A15 Nb₃Pt; PET-MAD-S 1.6 (machine-learned potential); energy of formation: -0.44 eV/atom
Ti₂TaMoGeSi in P4mm, 1 + 1 superlattice; DFT-r2SCAN; energy of formation: -0.40 eV/atom
Co₄NiAg in Amm2; PET-OMat-S (machine-learned potential); energy of formation: 0.21 eV/atom
Zr₂MoWSe₈ in Pm, 2 + 2 superlattice; r2SCAN+D3(BJ); energy of formation: -0.94 eV/atom
NaTaO3 in R3c; SCAN; energy of formation: -2.92 eV/atom; vs experiment: NaTaO3 (orthorhombic perovskite, Pnma): formation enthalpy -1378 kJ/mol, or -2.856 eV/atom (powder, 298 K, oxide melt solution calorimetry with thermochemical cycle)
Cd₄Ag in I4/m; PET-MAD-S 1.6 (machine-learned potential); energy of formation: -0.03 eV/atom
MnIr₃ in P6₃/mmc; DFT-r2SCAN (remark: not the ground state); energy of formation: -0.18 eV/atom
Sc2HfTl in P4/mmm; DFT-r2SCAN; energy of formation: -0.18 eV/atom
Pd₆SeS in C2/m, 2 + 2 superlattice; DFT-HSE06; energy of formation: -0.37 eV/atom
CrMoO₄ in R3m, 1 + 1 superlattice; rev-vdW-DF2; energy of formation: -1.94 eV/atom
In₂AsP in P4/mmm, 1 + 1 superlattice; DFT-HSE06 (remark: doubtful: it includes the strain energy of another functional's geometry); energy of formation: -0.04 eV/atom
Zr₂CuAs₂ in P6₃/mmc; DFT-HSE06; energy of formation: -0.94 eV/atom